DFT results

CaGe2Si2 in P6_3/mmc, #194
functional: PET-OMAD-S (machine-learned potential)
volume per atom: 20.0 Å³/atom

La2Pd2PBiO2 in P4mm
functional: HSE12s
volume per atom: 19.6 Å³/atom

zinc-blende GaN in F-43m
functional: r2SCAN+D4
volume per atom: 11.3 Å³/atom
measured: GaN (P63mc): volume 11.52 Å³/atom (diffraction)

ordered CdSiAs0.5P1.5 in C2, #5
functional: PET-MAD-S 1.6 (machine-learned potential)
volume per atom: 21.9 Å³/atom

BN in F-43m, +3.6% uniaxial strain along [001]
functional: PBEsol
volume per atom: 6.0 Å³/atom
measured: unstrained BN (F-43m): volume 5.91 Å³/atom (diffraction)

Ga4BP4Sb in R3m, #160
functional: r2SCAN+SOC
volume per atom: 20.1 Å³/atom

KHF2 in R-3m
functional: SevenNet-0 (machine-learned potential)
volume per atom: 17.9 Å³/atom
measured: KHF2 (I4/mcm): volume 13.68 Å³/atom (diffraction)

GaZnAsS in R3m, #160
functional: PET-OMat-S (machine-learned potential)
volume per atom: 22.1 Å³/atom

AlGa3P3N in Pmm2, #25
functional: PBEsol
volume per atom: 17.4 Å³/atom

MgNa2H4 in I4/mmm, #139
functional: r2SCAN
volume per atom: 12.2 Å³/atom

Sr2Bi2Se7 in Imma
functional: r2SCAN
volume per atom: 30.8 Å³/atom

GeSi2 in P3m1, #156, +2.4% uniaxial strain along [0001]
functional: PET-OMat-S (machine-learned potential)
volume per atom: 21.8 Å³/atom

Y2La3Mg in P4/mmm, #123
functional: OFR2
volume per atom: 33.0 Å³/atom

cubic diamond (carbon), -1.5% biaxial strain in the (110) plane
functional: LDA
volume per atom: 5.4 Å³/atom
measured: unstrained C (Fd-3m): volume 5.67 Å³/atom (303 K, diffraction)

Nb2S in P4/nmm, #129, +3% uniaxial strain along [110]
functional: r2SCAN+rVV10
volume per atom: 17.4 Å³/atom

gallium(II) sulfide (GaS) in R-3m, #166, -2% uniaxial strain along [11-20]
functional: r2SCAN+D3(BJ)
volume per atom: 21.2 Å³/atom
measured: unstrained GaS (P63/mmc): volume 21.57 Å³/atom (diffraction)

monoclinic copper germanium sulfide
functional: r2SCAN
volume per atom: 18.3 Å³/atom

ordered SnSi0.5Ge0.5Se3 in P2_1, #4
functional: rVV10
volume per atom: 28.2 Å³/atom

Al3PdCo2 in P-3m1, #164
functional: r2SCAN
volume per atom: 12.5 Å³/atom

Al2SbBi in I-42d
functional: r2SCAN
volume per atom: 30.8 Å³/atom

Ag2BaSiTe4 in I222, #23
functional: r2SCAN
volume per atom: 32.6 Å³/atom

Au2ThRb2Te4 in C2/m, #12
functional: r2SCAN+SOC
volume per atom: 36.5 Å³/atom

CuTiHf in P4/mmm, #123
functional: LDA
volume per atom: 15.9 Å³/atom

Ni4PtZr in F-43m, #216, at 5 GPa
functional: EAM (force field)
volume per atom: 12.4 Å³/atom

Al3WTi2 in P2/m, #10
functional: HSE06
volume per atom: 15.6 Å³/atom

PtVHf2 in Fm-3m, #225
functional: r2SCAN+D3(BJ)
volume per atom: 17.5 Å³/atom

ordered Si0.5Ge0.25Sn0.25 in P3m1, #156, -3% biaxial strain in the (10-10) plane
functional: PBEsol
volume per atom: 23.0 Å³/atom

SnGe2Si2 in R3m
functional: PBEsol
volume per atom: 23.8 Å³/atom

AgTi3Mg2 in P4/mmm, #123
functional: r2SCAN
remark: doubtful
volume per atom: 18.7 Å³/atom

Cu3Au-type SnNi3, +3% biaxial strain in the (001) plane
functional: r2SCAN
volume per atom: 12.9 Å³/atom
measured: unstrained SnNi3 (Pm-3m): volume 13.03 Å³/atom (diffraction)

SnZnSc in Cmcm, #63
functional: PBEsol
volume per atom: 19.3 Å³/atom

Al6InSb3As4 in C2/m, #12
functional: HSE06
volume per atom: 21.0 Å³/atom